Fe3NiN (iron nickel nitride) in Pm-3m, cubic was studied in DFT (r2SCAN), where its elastic constant (C11) equals 310 GPa, its elastic constant (C12) equals 152 GPa and its elastic constant (C44) equals 43.2 GPa.
Within DFT (r2SCAN), intermetallic NbZnAl in Imma, orthorhombic is found to have a mean Bader basin volume (Nb) of 17.5 Å³, a mean Bader basin volume (Zn) of 16.8 Å³ and a mean Bader basin volume (Al) of 11.2 Å³.
Within DFT (r2SCAN), Ba2AlTeO6 in R-3m, rhombohedral is found to have a formation energy of -2.50 eV/atom.
intermetallic Sc3AuAl3Sn2 in P-62m, hexagonal was studied in DFT (r2SCAN), where its computed band gap with spin-orbit coupling equals 0.00 eV.
AgCu5Cl12 (silver copper chloride) in P-1, triclinic was studied in r2SCAN+rVV10, where its site moments (Ag) equals 0.37 μB.
Within DFT (r2SCAN), CaFeIrC2 in Cm is found to have a formation energy of 0.15 eV/atom.
VF3 (vanadium fluoride) in C2/c, monoclinic was studied in hybrid DFT (HSE06), where its computed band gap equals 3.20 eV.
Ca2MgAu3Ge4 (calcium magnesium gold germanide) in P-4m2, tetragonal was studied in DFT (r2SCAN), where its absorption of a small sphere in water (400 to 700 nm) equals 19 μm²/μm³ and its absorption of a small sphere in water (700 to 1350 nm) equals 7.2 μm²/μm³.
intermetallic FeRhPd2 in P4mm, tetragonal was studied in DFT (r2SCAN), where its magnetisation equals 1.00 T and its spin polarisation at Fermi level equals -43 %.
intermetallic Zr2RuPtBi2 in I-42d, tetragonal was studied in GW (G0W0 from r2SCAN), where its computed least direct gap equals 0.96 eV, its quasiparticle weight at valence top equals 0.76, its quasiparticle weight at conduction bottom equals 0.80, its computed band gap with spin-orbit coupling equals 0.88 eV and its computed least direct gap with spin-orbit coupling equals 0.88 eV.
fcc Ar in Fm-3m, cubic was studied in r2SCAN+rVV10, where its electron density of states mass equals 0.55 m_e, its effective density of conduction states at 300 K equals 1e+19 per cm³, its hole mass equals 5.0 m_e, its hole density of states mass equals 15 m_e, its effective density of valence states at 300 K equals 1.5e+21 per cm³ and its distance to the next valence band equals 0.00 eV.
Within DFT (r2SCAN), intermetallic La6PtSn2 in P-62m, hexagonal is found to have a mean Bader basin volume (La) of 28.4 Å³, a mean Bader basin volume (Pt) of 35.7 Å³ and a mean Bader basin volume (Sn) of 42.2 Å³.
Ba8PtN2 in C2/c was studied in r2SCAN+rVV10, where its electrons per atom (filled shells, Ba 5p) equals 6.0, its band centre from the Fermi level (filled shells, Ba 5p) equals -14.15 eV, its electrons per atom (filled shells, Pt 5d) equals 9.5, its band centre from the Fermi level (filled shells, Pt 5d) equals -2.99 eV, its electrons per atom (filled shells, N 2p) equals 4.7 and its band centre from the Fermi level (filled shells, N 2p) equals -2.08 eV.
intermetallic Zr2Cu2In in P4/mbm, tetragonal was studied in DFT (r2SCAN), where its reflectance (450 nm) equals 50 %, its reflectance (550 nm) equals 55 %, its reflectance (633 nm) equals 53 % and its reflectance (650 nm) equals 52 %.
Within DFT (r2SCAN), Nb4NiSi (niobium nickel silicide) in P4/mcc, tetragonal is found to have a colour CIELAB (L*) of 82, a colour CIELAB (a*) of -2, a colour CIELAB (b*) of 5 and a colour CIELAB (C*) of 5.
DyNiSn in Pnma was studied in DFT (r2SCAN), where its permittivity at 633 nm (ε1) equals 1.8 and its permittivity at 633 nm (ε2) equals 15.
SrLa2Mn6Ge6 in I4/mmm was studied in DFT (r2SCAN), where its shear modulus equals 52.9 GPa, its Young's modulus equals 127 GPa, its Poisson ratio equals 0.20, its density equals 6.29 g/cm³, its hydrostatic bulk modulus equals 71.6 GPa and its universal anisotropy index equals 0.15.
intermetallic Cr2Pd9In in P4/mmm, tetragonal was studied in DFT (r2SCAN), where its field gradient Vzz (In) equals 0.45 ×10²¹ V/m², its field gradient's asymmetry (In) equals 0.00, its quadrupole coupling size (In) equals 8.33 MHz and its highest NQR line (In) equals 1.39 MHz.
Within r2SCAN+rVV10, Hg3S2I2 in Imma, orthorhombic is found to have a mean Bader charge (Hg) of 0.56 e, a mean Bader charge (S) of -0.41 e and a mean Bader charge (I) of -0.44 e.
Within DFT (r2SCAN), intermetallic PdPt3Zn7 in Cmcm, orthorhombic is found to have a formation energy of -0.48 eV/atom.
Cu2AlBSe4 in I-4, tetragonal was studied in DFT (r2SCAN), where its field gradient Vzz (Al) equals -0.48 ×10²¹ V/m², its field gradient's asymmetry (Al) equals 0.00, its quadrupole coupling size (Al) equals 1.69 MHz, its highest NQR line (Al) equals 0.506 MHz, its field gradient Vzz (B) equals -0.019 ×10²¹ V/m² and its field gradient's asymmetry (B) equals 0.00.
Bi3InSe6 in R3m was studied in r2SCAN shifted to the HSE06 gap + spin-orbit coupling, where its refractive index at long wavelengths equals 4.26, its electronic permittivity equals 18.2, its refractive index at 589 nm equals 5.16, its birefringence at long wavelengths equals 0.249, its birefringence at 589 nm equals 0.116 and its onset of direct absorption at 1 per μm equals 0.51 eV.
Within DFT (r2SCAN), inverse Heusler Mn2RhGa is found to have a magnetisation of 0.14 T and a spin polarisation at Fermi level of -4 %.
CaCuScTe3 (calcium copper scandium telluride) in C2/m, monoclinic was studied in r2SCAN+rVV10, where its formation energy equals -1.18 eV/atom.
intermetallic ScPtAl5 in P4/mmm, tetragonal was studied in DFT (r2SCAN), where its mean Bader charge (Sc) equals 1.30 e, its mean Bader charge (Pt) equals -4.59 e and its mean Bader charge (Al) equals 0.66 e.
intermetallic Pd4Au2Zn3 in C2/m, monoclinic was studied in DFT (r2SCAN), where its reflectance (450 nm) equals 53 %, its reflectance (550 nm) equals 59 %, its reflectance (633 nm) equals 64 % and its reflectance (650 nm) equals 64 %.
Within DFT (r2SCAN), BaLa3Al2 in Pmc21 is found to have a width of hyperbolic range of 0.00 eV and a mean interband ε2 from 800 to 2500 nm of 42.
Within DFT (r2SCAN), the 119Sn Mössbauer spectrum of SrSnO3 (strontium tin oxide) in P4/mbm, tetragonal is found to have an isomer shift against CaSnO3 or SnO2 (Sn) of 0.01 mm/s, a quadrupole splitting (Sn) of -0.15 mm/s, a field gradient Vzz (Sn) of 1.79 ×10²¹ V/m² and a field gradient's asymmetry (Sn) of 0.00.
Within DFT (r2SCAN), intermetallic CaPtGaSn in Cmc2_1, orthorhombic is found to have a permittivity at 633 nm (ε1) of -1.4 and a permittivity at 633 nm (ε2) of 16.
CsLiOs2O8 in C2/m was studied in DFT (r2SCAN), where its computed band gap equals 0.50 eV.
KNdP4O12 in C2/c, monoclinic was studied in DFT (r2SCAN), where its shear modulus equals 27.3 GPa, its Young's modulus equals 63.5 GPa, its Poisson ratio equals 0.16, its density equals 3.37 g/cm³, its hydrostatic bulk modulus equals 30.2 GPa and its universal anisotropy index equals 0.57. Experiment gives KNdP4O12 (monoclinic, P21) a density of 3.38 g/cm³ (from lattice constants).
CdIn2Te4 in I-42m was studied in r2SCAN+rVV10, where its volume equals 35.1 Å³/atom. In experiments on CdIn2Te4 (I-4), the volume is 34.10 Å³/atom (diffraction).